Crystal; Symmetry; Functional; Volume [Å³/atom]; experiment
BaBe2(BO3)F3; P63; r2SCAN+rVV10; 11.5; volume 11.75 Å³/atom (153 K, diffraction)
CuZnAuS2; R3m; r2SCAN meta-GGA; 19.9; -